Simulation summary

Hf1 O2(100) surface (space group P4<sub>2</sub>/nmc), 3.6 Å film; HSE06@PBE; calculated smallest direct gap: 5.663 eV; vs measured: bulk Hf1 O2 (monoclinic, P21/c): smallest direct gap = 5.61 eV (powder, 300 K, diffuse reflectance)
Br1 Cl2 Na3 (space group I4/mmm); PBE0@PBE; calculated smallest direct gap: 6.703 eV
NaSbO2 (space group C2/c); PBEsol; calculated smallest direct gap: 1.256 eV
Al2InGaO6 (space group P-3m1), (10-10) surface, 10.9 Å film; HSE06@PBE; calculated smallest direct gap: 3.403 eV
Mo2 S1 Te3 (space group Cm), two-dimensional (2D) nanosheet, 3 layers; HSE06@PBE; calculated smallest direct gap: 0.818 eV
C1 Ge2 Si5(100) surface (space group I-4), 13.2 Å film; PBE; calculated smallest direct gap: 0.465 eV
SnGeSSe (space group P21/m), sheet, 1 layer; HSE06@PBE; calculated smallest direct gap: 1.774 eV
orthorhombic CaH<sub>2</sub>(100) surface, 5.9 Å film; HSE06@PBE; calculated smallest direct gap: 4.424 eV
Bi2 S1 Se1 Te1 (space group R3m), two-dimensional (2D) nanosheet, 2 layers; PW91; calculated smallest direct gap: 0.551 eV
Al1 Ga4 P5(010) surface (space group Imm2), 9.7 Å film; HSE06@PBE; calculated smallest direct gap: 2.262 eV
rutile TiO<sub>2</sub>(100) surface (space group P4<sub>2</sub>/mnm), 11.6 Å film; PBE; calculated smallest direct gap: 2.063 eV; vs measured: bulk TiO2 (rutile, P42/mnm): smallest direct gap = 3.2 eV
Janus SnSSe (space group P3m1), two-dimensional (2D) nanosheet, 2 layers; r2SCAN+D3(BJ); calculated smallest direct gap: 1.488 eV
As1 In3 P1 Sb1(100) surface (space group Imm2), 8.6 Å film; AM05; calculated smallest direct gap: 0.715 eV
4H-CdI<sub>2</sub>, two-dimensional (2D) nanosheet, 1 layer; HSE06@PBE; calculated smallest direct gap: 3.561 eV; vs measured: CdI2 (P63mc): smallest direct gap = 3.8 eV (at an unstated temperature, by optical reflectivity, on a single crystal)
cubic BAs(110) surface, 10.1 Å film; GLLB-SC; calculated smallest direct gap: 2.058 eV; vs measured: bulk BAs (zinc blende, F-43m): smallest direct gap = 4.12 eV (300 K, spectroscopic ellipsometry)
C2 Ge1 Si3(010) surface (space group Cc), 10.1 Å film; PBE+D3(BJ) (remark: doubtful: the gap is so narrow that the bands may be crossed or inverted); calculated smallest direct gap: 0.627 eV
SnO2 (space group P3121), (0001) surface, 6.3 Å film; PBEsol; calculated smallest direct gap: 1.442 eV; vs measured: bulk SnO2 (rutile, P42/mnm): band gap = 3.5 eV
zinc-blende MgTe(110) surface, 9.2 Å film; r²SCAN; calculated smallest direct gap: 3.225 eV; vs measured: bulk MgTe (F-43m): band gap = 3.5 eV (quoted in the Experimental column of Table 1)
Mg1 O6 V2(010) surface (space group C2/m), 3.5 Å film; PBEsol; calculated smallest direct gap: 2.541 eV
Mg1 Se2 Zn1(11-20) surface (space group P3m1), 6.1 Å film; HSE06@PBE; calculated smallest direct gap: 3.465 eV
Ge1 Si1 (space group Pmna); HSE06@PBE; calculated smallest direct gap: 1.149 eV
Mg3SSeTe (space group P3m1), (11-20) surface, 6.4 Å film; PBE; calculated smallest direct gap: 2.357 eV
2H-AlP; rSCAN; calculated smallest direct gap: 2.889 eV; vs measured: AlP (zincblende, F-43m): smallest direct gap = 3.63 eV (at zone centre, extrapolated to 0 K)
As2 Ga4 P1 Sb1(010) surface (space group Cm), 8.2 Å film; r²SCAN; calculated smallest direct gap: 1.506 eV
Cd1 Se1, (110) surface slab, about 13 Å thick, with S for the outermost Se; HSE06@PBE; calculated smallest direct gap: 1.774 eV
MoSSe (space group C2/m), sheet, 2 layers; HSE06@PBE; calculated smallest direct gap: 1.951 eV
H2 Sr1(111) surface (space group Fm-3m), 10.2 Å film; HSE06@PBE; calculated smallest direct gap: 3.913 eV
In2GaP3 (space group Imm2), (010) surface, 12.1 Å film; HSE06@PBE; calculated smallest direct gap: 1.790 eV
alpha-SnSe (space group Pnma), sheet, 1 layer; PBE; calculated smallest direct gap: 0.948 eV; vs measured: bulk SnSe (orthorhombic (GeS-type, Pnma)): smallest direct gap = 1.07 eV (single crystal, 20 K, photoreflectance)
Hg1 Mg3 O6 Zn2(100) surface (space group C2), 14.7 Å film; r2SCAN+SOC; calculated smallest direct gap: 1.634 eV
Al1 Ga3 N2 P2 (space group Cm); HSE06@PBE; calculated smallest direct gap: 1.309 eV
β-TaNO(010) surface (space group P2<sub>1</sub>/c), 7.5 Å film; BLYP; calculated smallest direct gap: 0.737 eV; vs measured: bulk TaNO (P21/c): smallest direct gap = 2.67 eV (powder, optical)